| formula | space group | system | theory | remark | result | experiment |
|---|---|---|---|---|---|---|
| SrAg4P12 | P21/c, no. 14 | temperature: 300 | Boltzmann equation in PET-MAD, on a structure that the potential relaxed and DFT didn't | - | mean lattice thermal conductivity at 300 K by the Boltzmann equation in a learned potential 0.52 W/(m K); lattice thermal conductivity in its best direction at 300 K by the Boltzmann equation in a learned potential 0.69 W/(m K); lattice thermal conductivity in its worst direction at 300 K by the Boltzmann equation in a learned potential 0.29 W/(m K); ratio of the best direction's lattice thermal conductivity to the worst's at 300 K by the Boltzmann equation in a learned potential 2.36; mean lattice thermal conductivity with one isotope of each element at 300 K by the Boltzmann equation in a learned potential 0.52 W/(m K); mean width of the phonons, as a share of their frequency, at 300 K by the Boltzmann equation in a learned potential 4.07 % | - |
| Ag2MgSiTe4 | I-42m, no. 121 | temperature: 300 | Boltzmann equation in PET-MAD, on a structure that the potential relaxed and DFT didn't | - | mean lattice thermal conductivity at 300 K by the Boltzmann equation in a learned potential 1.81 W/(m K); lattice thermal conductivity in its best direction at 300 K by the Boltzmann equation in a learned potential 1.93 W/(m K); lattice thermal conductivity in its worst direction at 300 K by the Boltzmann equation in a learned potential 1.57 W/(m K); ratio of the best direction's lattice thermal conductivity to the worst's at 300 K by the Boltzmann equation in a learned potential 1.22; mean lattice thermal conductivity with one isotope of each element at 300 K by the Boltzmann equation in a learned potential 1.84 W/(m K); mean width of the phonons, as a share of their frequency, at 300 K by the Boltzmann equation in a learned potential 2.41 % | - |
| Ba6Sr3Pb3Cu6Sn6Sb2S32 | R3, no. 146 | temperature: 300 | Boltzmann equation in PET-MAD, on a structure that the potential relaxed and DFT didn't | - | mean lattice thermal conductivity at 300 K by the Boltzmann equation in a learned potential 0.42 W/(m K); lattice thermal conductivity in its best direction at 300 K by the Boltzmann equation in a learned potential 0.42 W/(m K); lattice thermal conductivity in its worst direction at 300 K by the Boltzmann equation in a learned potential 0.41 W/(m K); ratio of the best direction's lattice thermal conductivity to the worst's at 300 K by the Boltzmann equation in a learned potential 1.04; mean lattice thermal conductivity with one isotope of each element at 300 K by the Boltzmann equation in a learned potential 0.42 W/(m K); mean width of the phonons, as a share of their frequency, at 300 K by the Boltzmann equation in a learned potential 5.32 % | - |
| TlCuCd2Sb2Se6 | I-42m, no. 121 | temperature: 300 | Boltzmann equation in PET-MAD, on a structure that the potential relaxed and DFT didn't | - | mean lattice thermal conductivity at 300 K by the Boltzmann equation in a learned potential 0.34 W/(m K); lattice thermal conductivity in its best direction at 300 K by the Boltzmann equation in a learned potential 0.36 W/(m K); lattice thermal conductivity in its worst direction at 300 K by the Boltzmann equation in a learned potential 0.33 W/(m K); ratio of the best direction's lattice thermal conductivity to the worst's at 300 K by the Boltzmann equation in a learned potential 1.10; mean lattice thermal conductivity with one isotope of each element at 300 K by the Boltzmann equation in a learned potential 0.34 W/(m K); mean width of the phonons, as a share of their frequency, at 300 K by the Boltzmann equation in a learned potential 4.27 % | - |
| ordered Hg0.5Zn0.5SiAs2 | I-4, no. 82 | temperature: 300, grain: 50 | Boltzmann equation in PET-MAD, on a structure that the potential relaxed and DFT didn't | - | mean lattice thermal conductivity at 300 K by the Boltzmann equation in a learned potential 6.88 W/(m K); lattice thermal conductivity in its best direction at 300 K by the Boltzmann equation in a learned potential 7.31 W/(m K); lattice thermal conductivity in its worst direction at 300 K by the Boltzmann equation in a learned potential 6.01 W/(m K); ratio of the best direction's lattice thermal conductivity to the worst's at 300 K by the Boltzmann equation in a learned potential 1.22; mean lattice thermal conductivity with one isotope of each element at 300 K by the Boltzmann equation in a learned potential 7.02 W/(m K); mean width of the phonons, as a share of their frequency, at 300 K by the Boltzmann equation in a learned potential 0.88 % | - |
| Sr2ZnN2 | I4/mmm | temperature: 300 | Boltzmann equation in PET-MAD, on a structure that the potential relaxed and DFT didn't | - | mean lattice thermal conductivity at 300 K by the Boltzmann equation in a learned potential 5.68 W/(m K); lattice thermal conductivity in its best direction at 300 K by the Boltzmann equation in a learned potential 6.16 W/(m K); lattice thermal conductivity in its worst direction at 300 K by the Boltzmann equation in a learned potential 5.44 W/(m K); ratio of the best direction's lattice thermal conductivity to the worst's at 300 K by the Boltzmann equation in a learned potential 1.13; mean lattice thermal conductivity with one isotope of each element at 300 K by the Boltzmann equation in a learned potential 5.80 W/(m K); mean width of the phonons, as a share of their frequency, at 300 K by the Boltzmann equation in a learned potential 2.40 % | - |
| PbFe2O4 | Ama2, no. 40 | temperature: 300 | Boltzmann equation in PET-OMat, on a structure that the potential relaxed and DFT didn't | - | mean lattice thermal conductivity at 300 K by the Boltzmann equation in a learned potential 1.15 W/(m K); lattice thermal conductivity in its best direction at 300 K by the Boltzmann equation in a learned potential 1.43 W/(m K); lattice thermal conductivity in its worst direction at 300 K by the Boltzmann equation in a learned potential 0.94 W/(m K); ratio of the best direction's lattice thermal conductivity to the worst's at 300 K by the Boltzmann equation in a learned potential 1.52; mean lattice thermal conductivity with one isotope of each element at 300 K by the Boltzmann equation in a learned potential 1.15 W/(m K); mean width of the phonons, as a share of their frequency, at 300 K by the Boltzmann equation in a learned potential 4.88 % | - |
| Ba6PbO8 | Fm-3m, no. 225 | temperature: 300 | Boltzmann equation in PET-MAD, on a structure that the potential relaxed and DFT didn't | - | mean lattice thermal conductivity at 300 K by the Boltzmann equation in a learned potential 1.51 W/(m K); lattice thermal conductivity in its best direction at 300 K by the Boltzmann equation in a learned potential 1.51 W/(m K); lattice thermal conductivity in its worst direction at 300 K by the Boltzmann equation in a learned potential 1.51 W/(m K); ratio of the best direction's lattice thermal conductivity to the worst's at 300 K by the Boltzmann equation in a learned potential 1.00; mean lattice thermal conductivity with one isotope of each element at 300 K by the Boltzmann equation in a learned potential 1.52 W/(m K); mean width of the phonons, as a share of their frequency, at 300 K by the Boltzmann equation in a learned potential 7.82 % | - |
| HfTa8Pt8AuGa9 | P3m1, no. 156 | temperature: 300 | Boltzmann equation in PET-MAD, on a structure that the potential relaxed and DFT didn't | - | mean lattice thermal conductivity at 300 K by the Boltzmann equation in a learned potential 13.34 W/(m K); lattice thermal conductivity in its best direction at 300 K by the Boltzmann equation in a learned potential 14.70 W/(m K); lattice thermal conductivity in its worst direction at 300 K by the Boltzmann equation in a learned potential 10.63 W/(m K); ratio of the best direction's lattice thermal conductivity to the worst's at 300 K by the Boltzmann equation in a learned potential 1.38; mean lattice thermal conductivity with one isotope of each element at 300 K by the Boltzmann equation in a learned potential 13.41 W/(m K); mean width of the phonons, as a share of their frequency, at 300 K by the Boltzmann equation in a learned potential 0.46 % | - |
| Lu2HfS5 | C2/m | temperature: 300 | Boltzmann equation in PET-MAD, on a structure that the potential relaxed and DFT didn't | - | mean lattice thermal conductivity at 300 K by the Boltzmann equation in a learned potential 5.73 W/(m K); lattice thermal conductivity in its best direction at 300 K by the Boltzmann equation in a learned potential 8.77 W/(m K); lattice thermal conductivity in its worst direction at 300 K by the Boltzmann equation in a learned potential 2.37 W/(m K); ratio of the best direction's lattice thermal conductivity to the worst's at 300 K by the Boltzmann equation in a learned potential 3.71; mean lattice thermal conductivity with one isotope of each element at 300 K by the Boltzmann equation in a learned potential 5.75 W/(m K); mean width of the phonons, as a share of their frequency, at 300 K by the Boltzmann equation in a learned potential 2.00 % | - |
| BaZr2CoNiBiSb2 | P3m1, no. 156 | temperature: 300 | Boltzmann equation in PET-MAD, on a structure that the potential relaxed and DFT didn't | - | mean lattice thermal conductivity at 300 K by the Boltzmann equation in a learned potential 3.56 W/(m K); lattice thermal conductivity in its best direction at 300 K by the Boltzmann equation in a learned potential 4.07 W/(m K); lattice thermal conductivity in its worst direction at 300 K by the Boltzmann equation in a learned potential 2.53 W/(m K); ratio of the best direction's lattice thermal conductivity to the worst's at 300 K by the Boltzmann equation in a learned potential 1.61; mean lattice thermal conductivity with one isotope of each element at 300 K by the Boltzmann equation in a learned potential 3.59 W/(m K); mean width of the phonons, as a share of their frequency, at 300 K by the Boltzmann equation in a learned potential 0.90 % | - |
| LiBaH3 | Pm-3m, no. 221 | temperature: 300 | Boltzmann equation in PET-MAD, on a structure that the potential relaxed and DFT didn't | - | mean lattice thermal conductivity at 300 K by the Boltzmann equation in a learned potential 6.81 W/(m K); lattice thermal conductivity in its best direction at 300 K by the Boltzmann equation in a learned potential 6.81 W/(m K); lattice thermal conductivity in its worst direction at 300 K by the Boltzmann equation in a learned potential 6.81 W/(m K); ratio of the best direction's lattice thermal conductivity to the worst's at 300 K by the Boltzmann equation in a learned potential 1.00; mean lattice thermal conductivity with one isotope of each element at 300 K by the Boltzmann equation in a learned potential 6.97 W/(m K); mean width of the phonons, as a share of their frequency, at 300 K by the Boltzmann equation in a learned potential 4.30 % | - |
| Ag7Co7Au6Rh6O26 | R-3, no. 148 | temperature: 300, grain: 50 | Boltzmann equation in PET-MAD, on a structure that the potential relaxed and DFT didn't | - | mean lattice thermal conductivity at 300 K by the Boltzmann equation in a learned potential 18.73 W/(m K); lattice thermal conductivity in its best direction at 300 K by the Boltzmann equation in a learned potential 20.28 W/(m K); lattice thermal conductivity in its worst direction at 300 K by the Boltzmann equation in a learned potential 15.63 W/(m K); ratio of the best direction's lattice thermal conductivity to the worst's at 300 K by the Boltzmann equation in a learned potential 1.30; mean lattice thermal conductivity with one isotope of each element at 300 K by the Boltzmann equation in a learned potential 18.90 W/(m K); mean width of the phonons, as a share of their frequency, at 300 K by the Boltzmann equation in a learned potential 0.51 % | - |
| Fe7Os2Al6Si9 | P-1, no. 2 | temperature: 300 | Boltzmann equation in PET-MAD, on a structure that the potential relaxed and DFT didn't | - | mean lattice thermal conductivity at 300 K by the Boltzmann equation in a learned potential 6.58 W/(m K); lattice thermal conductivity in its best direction at 300 K by the Boltzmann equation in a learned potential 7.17 W/(m K); lattice thermal conductivity in its worst direction at 300 K by the Boltzmann equation in a learned potential 6.18 W/(m K); ratio of the best direction's lattice thermal conductivity to the worst's at 300 K by the Boltzmann equation in a learned potential 1.16; mean lattice thermal conductivity with one isotope of each element at 300 K by the Boltzmann equation in a learned potential 6.61 W/(m K); mean width of the phonons, as a share of their frequency, at 300 K by the Boltzmann equation in a learned potential 1.00 % | - |
| Mg3Sb2 | C2/m, no. 12 | temperature: 300 | Boltzmann equation in PET-MAD, on a structure that the potential relaxed and DFT didn't | - | mean lattice thermal conductivity at 300 K by the Boltzmann equation in a learned potential 0.60 W/(m K); lattice thermal conductivity in its best direction at 300 K by the Boltzmann equation in a learned potential 0.65 W/(m K); lattice thermal conductivity in its worst direction at 300 K by the Boltzmann equation in a learned potential 0.53 W/(m K); ratio of the best direction's lattice thermal conductivity to the worst's at 300 K by the Boltzmann equation in a learned potential 1.23; mean lattice thermal conductivity with one isotope of each element at 300 K by the Boltzmann equation in a learned potential 0.61 W/(m K); mean width of the phonons, as a share of their frequency, at 300 K by the Boltzmann equation in a learned potential 4.92 % | Mg3Sb2 (P-3m1): thermal conductivity 2.08 W/(m K) (295 K) |
| CaMgS2 | R-3m, no. 166 | temperature: 300 | Boltzmann equation in PET-MAD, on a structure that the potential relaxed and DFT didn't | - | mean lattice thermal conductivity at 300 K by the Boltzmann equation in a learned potential 9.52 W/(m K); lattice thermal conductivity in its best direction at 300 K by the Boltzmann equation in a learned potential 10.67 W/(m K); lattice thermal conductivity in its worst direction at 300 K by the Boltzmann equation in a learned potential 8.95 W/(m K); ratio of the best direction's lattice thermal conductivity to the worst's at 300 K by the Boltzmann equation in a learned potential 1.19; mean lattice thermal conductivity with one isotope of each element at 300 K by the Boltzmann equation in a learned potential 9.89 W/(m K); mean width of the phonons, as a share of their frequency, at 300 K by the Boltzmann equation in a learned potential 1.36 % | - |
| Li5BaYCdBiSb3 | P3m1, no. 156 | temperature: 300 | Boltzmann equation in PET-MAD, on a structure that the potential relaxed and DFT didn't | - | mean lattice thermal conductivity at 300 K by the Boltzmann equation in a learned potential 0.85 W/(m K); lattice thermal conductivity in its best direction at 300 K by the Boltzmann equation in a learned potential 0.97 W/(m K); lattice thermal conductivity in its worst direction at 300 K by the Boltzmann equation in a learned potential 0.61 W/(m K); ratio of the best direction's lattice thermal conductivity to the worst's at 300 K by the Boltzmann equation in a learned potential 1.60; mean lattice thermal conductivity with one isotope of each element at 300 K by the Boltzmann equation in a learned potential 0.86 W/(m K); mean width of the phonons, as a share of their frequency, at 300 K by the Boltzmann equation in a learned potential 7.05 % | - |
| Pt3TiO8 | Pmc21, no. 26 | temperature: 300, grain: 50 | Boltzmann equation in PET-MAD, on a structure that the potential relaxed and DFT didn't | - | mean lattice thermal conductivity at 300 K by the Boltzmann equation in a learned potential 27.35 W/(m K); lattice thermal conductivity in its best direction at 300 K by the Boltzmann equation in a learned potential 41.18 W/(m K); lattice thermal conductivity in its worst direction at 300 K by the Boltzmann equation in a learned potential 14.88 W/(m K); ratio of the best direction's lattice thermal conductivity to the worst's at 300 K by the Boltzmann equation in a learned potential 2.77; mean lattice thermal conductivity with one isotope of each element at 300 K by the Boltzmann equation in a learned potential 27.54 W/(m K); mean width of the phonons, as a share of their frequency, at 300 K by the Boltzmann equation in a learned potential 0.69 % | - |
| LiGaGe2Si5As2 | P3m1, no. 156 | temperature: 300 | Boltzmann equation in PET-MAD, on a structure that the potential relaxed and DFT didn't | without scattering by electrons | mean lattice thermal conductivity at 300 K by the Boltzmann equation in a learned potential 18.89 W/(m K); lattice thermal conductivity in its best direction at 300 K by the Boltzmann equation in a learned potential 26.37 W/(m K); lattice thermal conductivity in its worst direction at 300 K by the Boltzmann equation in a learned potential 3.91 W/(m K); ratio of the best direction's lattice thermal conductivity to the worst's at 300 K by the Boltzmann equation in a learned potential 6.74; mean lattice thermal conductivity with one isotope of each element at 300 K by the Boltzmann equation in a learned potential 20.25 W/(m K); lattice thermal conductivity along a at 300 K by the Boltzmann equation in a learned potential 26.37 W/(m K) | - |
| MgGeN2 | Pna21 | temperature: 300 | Boltzmann equation in PET-MAD, on a structure that the potential relaxed and DFT didn't | - | mean lattice thermal conductivity at 300 K by the Boltzmann equation in a learned potential 63.47 W/(m K); lattice thermal conductivity in its best direction at 300 K by the Boltzmann equation in a learned potential 68.07 W/(m K); lattice thermal conductivity in its worst direction at 300 K by the Boltzmann equation in a learned potential 60.34 W/(m K); ratio of the best direction's lattice thermal conductivity to the worst's at 300 K by the Boltzmann equation in a learned potential 1.13; mean lattice thermal conductivity with one isotope of each element at 300 K by the Boltzmann equation in a learned potential 69.81 W/(m K); mean width of the phonons, as a share of their frequency, at 300 K by the Boltzmann equation in a learned potential 0.41 % | - |
| CaAgP | P-62m, no. 189 | temperature: 300 | Boltzmann equation in PET-MAD, on a structure that the potential relaxed and DFT didn't | - | mean lattice thermal conductivity at 300 K by the Boltzmann equation in a learned potential 2.37 W/(m K); lattice thermal conductivity in its best direction at 300 K by the Boltzmann equation in a learned potential 2.60 W/(m K); lattice thermal conductivity in its worst direction at 300 K by the Boltzmann equation in a learned potential 2.25 W/(m K); ratio of the best direction's lattice thermal conductivity to the worst's at 300 K by the Boltzmann equation in a learned potential 1.15; mean lattice thermal conductivity with one isotope of each element at 300 K by the Boltzmann equation in a learned potential 2.38 W/(m K); mean width of the phonons, as a share of their frequency, at 300 K by the Boltzmann equation in a learned potential 2.77 % | - |
| HfO2 | I41/amd, no. 141 | temperature: 300, grain: 20 | Boltzmann equation in PET-MAD, on a structure that the potential relaxed and DFT didn't | - | mean lattice thermal conductivity at 300 K by the Boltzmann equation in a learned potential 13.10 W/(m K); lattice thermal conductivity in its best direction at 300 K by the Boltzmann equation in a learned potential 15.83 W/(m K); lattice thermal conductivity in its worst direction at 300 K by the Boltzmann equation in a learned potential 7.62 W/(m K); ratio of the best direction's lattice thermal conductivity to the worst's at 300 K by the Boltzmann equation in a learned potential 2.08; mean lattice thermal conductivity with one isotope of each element at 300 K by the Boltzmann equation in a learned potential 13.14 W/(m K); mean width of the phonons, as a share of their frequency, at 300 K by the Boltzmann equation in a learned potential 1.67 % | HfO2 (phase not stated): thermal conductivity 1.67 W/(m K) (311 K) |
| ordered MgTe0.5Se0.5 | P-4m2, no. 115 | temperature: 300 | Boltzmann equation in PET-MAD, on a structure that the potential relaxed and DFT didn't | - | mean lattice thermal conductivity at 300 K by the Boltzmann equation in a learned potential 14.65 W/(m K); lattice thermal conductivity in its best direction at 300 K by the Boltzmann equation in a learned potential 15.37 W/(m K); lattice thermal conductivity in its worst direction at 300 K by the Boltzmann equation in a learned potential 13.23 W/(m K); ratio of the best direction's lattice thermal conductivity to the worst's at 300 K by the Boltzmann equation in a learned potential 1.16; mean lattice thermal conductivity with one isotope of each element at 300 K by the Boltzmann equation in a learned potential 15.66 W/(m K); mean width of the phonons, as a share of their frequency, at 300 K by the Boltzmann equation in a learned potential 0.61 % | - |
| ZrSnO4 | P2/m, no. 10 | temperature: 300, grain: 20 | Boltzmann equation in PET-MAD, on a structure that the potential relaxed and DFT didn't | - | mean lattice thermal conductivity at 300 K by the Boltzmann equation in a learned potential 19.06 W/(m K); lattice thermal conductivity in its best direction at 300 K by the Boltzmann equation in a learned potential 22.88 W/(m K); lattice thermal conductivity in its worst direction at 300 K by the Boltzmann equation in a learned potential 15.92 W/(m K); ratio of the best direction's lattice thermal conductivity to the worst's at 300 K by the Boltzmann equation in a learned potential 1.44; mean lattice thermal conductivity with one isotope of each element at 300 K by the Boltzmann equation in a learned potential 19.52 W/(m K); mean width of the phonons, as a share of their frequency, at 300 K by the Boltzmann equation in a learned potential 1.42 % | - |